| formula | space group | case | method | remark | result | experiment |
|---|---|---|---|---|---|---|
| Ti2P2TeSe | Imm2 | - | GGA-PBEsol | - | D(E) averaged from about 0.2 eV below to about 0.2 eV above EF 0.072 states/eV per atom; G_Hill 91.15 GPa; Hill-averaged Young's modulus 216.9 GPa; Hill-averaged Poisson ratio 0.190; longitudinal sound velocity vl (polycrystalline) 6.364 km/s; polycrystalline shear wave velocity 3.937 km/s | - |
| AgBSe2 | C2/m, No. 12 | - | LDA | - | D(E) averaged from about 0.2 eV below to about 0.2 eV above EF 0.287 states/eV per atom | - |
| Lu2SbTe | P4/mmm | - | LDA | - | D(E) averaged from about 0.2 eV below to about 0.2 eV above EF 0.347 states/eV per atom; Fermi-surface average of vF 7.631 10⁵ m/s | - |
| InIrRhTi | F-43m, No. 216 | - | HSE | - | D(E) averaged from about 0.2 eV below to about 0.2 eV above EF 0.624 states/eV per atom | - |
| Ag5Fe4 | I4/mmm, No. 139 | keeping the Fe4Pt5 lattice | HSE | - | D(E) averaged from about 0.2 eV below to about 0.2 eV above EF 0.335 states/eV per atom; near-EF spin polarization -27.51 %; largest on-site spin moment 3.128 μ_B | - |
| MoZrTi2N4 | P-6m2, No. 187 | - | rev-vdW-DF2 | - | D(E) averaged from about 0.2 eV below to about 0.2 eV above EF 0.791 states/eV per atom | - |
| PtCuIrNb | Pmmm, No. 47 | - | r²SCAN | - | D(E) averaged from about 0.2 eV below to about 0.2 eV above EF 0.845 states/eV per atom; Fermi-surface average of vF 3.383 10⁵ m/s; directionally averaged bare plasma frequency 5.033 eV; directionally averaged resistivity–mean free path product 8.207 10⁻¹⁶ Ω m² | - |
| CrK2O2 | P-3m1, No. 164 | - | PBEsol+U | - | D(E) averaged from about 0.2 eV below to about 0.2 eV above EF 0.169 states/eV per atom; near-EF spin polarization 1.06 %; largest on-site spin moment 2.993 μ_B | - |
| ordered Si0.5Ge0.25Sn0.25 | R3m, No. 160 | biaxial ε∥ = +1.6%, (0001) plane | r²SCAN-L | - | D(E) averaged from about 0.2 eV below to about 0.2 eV above EF 0.025 states/eV per atom; total energy per atom referenced to zero strain 4.443 meV per atom; average in-plane stress (σxx + σyy)/2 (tensile > 0) 2.324 GPa | - |
| TaRh2Al | P4/mmm | - | vdW-DF3-opt1 | - | D(E) averaged from about 0.2 eV below to about 0.2 eV above EF 0.510 states/eV per atom; Fermi-surface average of vF 5.858 10⁵ m/s | - |
| AlAuZr | P63mc, No. 186 | - | r²SCAN+SOC | - | D(E) averaged from about 0.2 eV below to about 0.2 eV above EF 0.266 states/eV per atom | - |
| RuCuAl6 | Fm-3m | - | HSE | doubtful | D(E) averaged from about 0.2 eV below to about 0.2 eV above EF 0.389 states/eV per atom | - |
| L21 InAu2Hf | - | - | vdW-DF2 | - | D(E) averaged from about 0.2 eV below to about 0.2 eV above EF 0.435 states/eV per atom | - |
| RuIrW2 | P4/mmm, No. 123 | - | GGA-PBEsol | - | D(E) averaged from about 0.2 eV below to about 0.2 eV above EF 0.755 states/eV per atom; Fermi-surface average of vF 5.639 10⁵ m/s; G_Hill 174.6 GPa; Hill-averaged Young's modulus 448.4 GPa; second-order elastic constant C11 660.2 GPa; second-order elastic constant C12 120.6 GPa | - |
| In3P2As | P-3m1 | +0.5% uniaxial strain along [0001] | r²SCAN+D3(BJ) | - | D(E) averaged from about 0.2 eV below to about 0.2 eV above EF 0.450 states/eV per atom | - |
| Pd8Ga | I4/mmm | - | GGA-PBEsol | - | D(E) averaged from about 0.2 eV below to about 0.2 eV above EF 1.102 states/eV per atom | - |
| AgPtSc | I4mm, No. 107 | - | LDA | - | D(E) averaged from about 0.2 eV below to about 0.2 eV above EF 0.513 states/eV per atom; Fermi-surface average of vF 4.561 10⁵ m/s | - |
| FeB | Cmcm | - | BEEF-vdW | - | D(E) averaged from about 0.2 eV below to about 0.2 eV above EF 0.718 states/eV per atom; Fermi-surface average of vF 3.000 10⁵ m/s; near-EF spin polarization -45.85 %; largest on-site spin moment 1.608 μ_B | FeB (Pnma): ordered moment = 1.1 μB (for Fe, 4 K, magnetisation) |
| Ni2LaBaP2 | P-3m1, No. 164 | keeping the BaLaNi2As2 lattice | TPSS | - | D(E) averaged from about 0.2 eV below to about 0.2 eV above EF 0.437 states/eV per atom | - |
| PdNiGe | P4/nmm | -1% uniaxial strain along [001] | GGA-PBEsol | - | D(E) averaged from about 0.2 eV below to about 0.2 eV above EF 0.163 states/eV per atom; directionally averaged bare plasma frequency 3.426 eV; free-carrier plasma energy in the ab plane 3.473 eV; intraband plasma energy for polarisation parallel to the c axis 3.331 eV; directionally averaged resistivity–mean free path product 26.58 10⁻¹⁶ Ω m²; bulk resistivity × MFP, basal plane 25.30 10⁻¹⁶ Ω m² | - |
| AlCuF5 | Immm, No. 71 | - | LDA | - | D(E) averaged from about 0.2 eV below to about 0.2 eV above EF 0.784 states/eV per atom; largest on-site spin moment 0.070 μ_B | - |
| PbGe | Imm2, No. 44 | - | LDA | - | D(E) averaged from about 0.2 eV below to about 0.2 eV above EF 0.246 states/eV per atom | - |
| In3NAs2 | P3m1, No. 156 | - | WC | - | D(E) averaged from about 0.2 eV below to about 0.2 eV above EF 0.135 states/eV per atom | - |
| MgZrCo | Cmcm | - | LDA (VWN) | - | D(E) averaged from about 0.2 eV below to about 0.2 eV above EF 0.693 states/eV per atom | - |